Calculated properties

compound	space group	system	functional	remark	result	expt.
Ni2HfSi2	I4/mmm, No. 139	biaxial ε∥ = +1%, (001) plane	PBEsol	-	volume 13.3 Å³/atom	-
Ni4Ge3Si3	P-6m2, No. 187	-	SevenNet-l3i5 (machine-learned potential)	-	lowest optical phonon at the zone centre (negative if imaginary) 68.63 cm⁻¹	-
Mo2S3Se	-	sheet	LDA	doubtful	ionization energy 5.79 eV	-
SnPbSr2F8	P4mm, No. 99	-	PBE+D3(BJ)	-	mean electron mass 0.66 m_e	-
MoWS4	-	free-standing 2D crystal, in-plane strain: +0.75%, biaxial	PET-OMat-S (machine-learned potential)	-	energy relative to the unstrained cell 1.556 meV/atom; mean in-plane stress, positive in tension 1.127 N/m	-
fluorite-type SrCl2	-	biaxial ε∥ = +2%, (001) plane	r2SCAN+D3(BJ)-ATM	-	lowest optical phonon at the zone centre (negative if imaginary) 132.7 cm⁻¹; mean electronic relative permittivity 2.746; long-wavelength refractive index (mean over directions) 1.657; birefringence (extraordinary less ordinary index) -0.005	unstrained SrCl2 (Fm-3m): electronic permittivity 2.86 (Lorentz-oscillator analysis of infrared reflectivity), refractive index 1.65 (at 589 nm)
Ta2LiNaO6	R3, No. 146	-	PBE	-	elastic constant C13 62.61 GPa; elastic constant C33 221.1 GPa; elastic constant C44 64.58 GPa; Poisson's ratio (Hill average) 0.226; longitudinal speed of sound in a polycrystal 5.400 km/s; transverse speed of sound in a polycrystal 3.215 km/s	-
CuTi	Pm-3m	on the lattice of CuZr	HSE06	-	largest spin moment on one atom 0.928 μB	-
monoclinic InSe	-	-	PBE+D3(BJ)	-	energy of formation -0.48 eV/atom	InSe (R3m): formation enthalpy -118 kJ/mol (at 298 K)
β-CuCl	-	ε = +2% along [1-100], all other strain components zero	HSE06	-	calculated smallest direct gap 2.345 eV	unstrained CuCl (F-43m): band gap 3.4 eV (0 K)
Al3LuO6	R3, No. 146	-	PBEsol	-	volume 9.6 Å³/atom	-
TiHfSr2O6	Fm-3m, No. 225	-	PBE	-	lattice constant a 8.094 Å; density 6.232 g/cm³; mean distance to the nearest neighbour 2.160 Å; shortest distance from Ti to its first shell of neighbours 1.971 Å; longest distance from Ti to its first shell of neighbours 1.971 Å	-